1. NbK3Te3Se (Pnma): r²SCAN+rVV10 total magnetic moment per atom 0.00 μB per atom
2. norsethite barium magnesium carbonate (R-3c): r²SCAN theoretical density 3.83 g/cm³, energy relative to the most stable decomposition products 1 meV atom⁻¹, cohesive energy Ec 5.93 eV atom⁻¹ [measured: BaMg(CO3)2 (norsethite): density = 3.838 g/cm³ (298 K, X-ray cell volume)]
3. HfOF2 (P3121): r²SCAN V/N 16.7 Å³ per atom
4. ThKP3O10 (P212121): r²SCAN electronic dielectric constant 2.74, frequency of the lowest-lying optic mode at the zone centre 47 cm⁻¹, maximum phonon frequency ω_max at Γ (with NAC) 1267 cm⁻¹
5. Sn3SeS2 (P21/c): HSE calculated Eg 1.31 eV
6. RbH (Cmcm): r²SCAN theoretical density 2.90 g/cm³, energy relative to the most stable decomposition products 37 meV atom⁻¹, cohesive energy Ec 1.76 eV atom⁻¹ [measured: RbH (Fm-3m): cohesive energy = 1.82 eV per atom; RbH (rock salt, Fm-3m): density = 2.6 g/cm³ (direct determination)]
7. MgBCH (Pmn21), carriers: holes, per-atom: 0.05: GGA-PBEsol superconducting critical temperature Tc at a hole concentration of 0.05 per atom 23.6 K, superconducting critical temperature Tc at a hole doping of 0.05 per atom (anisotropic theory) 33.6 K, EPC constant λ for p-type doping of 0.05 holes/atom 0.70, logarithmic average phonon frequency ω_log at 0.05 holes per atom 62.7 meV
8. PdSeO3 (C2/m): r²SCAN+rVV10 total magnetic moment per atom 0.00 μB per atom
9. mercury tungstate (C2/c): r²SCAN V/N 13.7 Å³ per atom [measured: volume = 13.47 Å³/atom (295 K, diffraction)]
10. titanium tin oxide (TiSnO3) (R-3): a calculation of effective masses (r²SCAN on HSE06's structure, without spin-orbit coupling) effective hole mass mh* along the direction of smallest mass 0.47 m_0, hole effective mass in the heaviest direction 0.68 m_0, splitting between the top two valence bands at the VBM 2.08 eV, minimum interband spacing to the next-higher band over near-edge electron states 0.06 eV, smallest energy separation to the next band among states near the valence band maximum 1.95 eV
11. barium oxide (R3m): r²SCAN electronic part of the relative permittivity at the r²SCAN level 3.95 [measured: BaO (Fm-3m): electronic permittivity = 4 (square of refractive index)]
12. hafnium tin boride (Hf2SnB2) (R-3m): r²SCAN total magnetic moment per atom 0.00 μB per atom
13. silica (Pmn21): r²SCAN electronic dielectric constant 2.14 [measured: SiO2 (amorphous): electronic permittivity = 2.1]
14. PbAg2SeI2 (R3m): HSE06 with spin-orbit coupling fraction of the CBM spin texture along a single axis (HSE06) 50 %, HSE06 spin splitting at the conduction band minimum 272 meV, Eg (HSE06+SOC) 0.76 eV, spin splitting at the top of the valence band with the HSE06 hybrid functional 91 meV, Rashba parameter at the conduction band minimum (HSE06) 2.28 eV Å, HSE06 Rashba coefficient αR at the VBM 0.00 eV Å
15. AlO(OH)·H2O (P21): r²SCAN+D4 V/N 7.6 Å³ per atom [measured: AlH3O3 (P21/c): volume = 7.54 Å³/atom (diffraction)]
16. cesium auride (Pm-3m): r²SCAN+rVV10 V/N 36.8 Å³ per atom [measured: volume = 38.71 Å³/atom (diffraction)]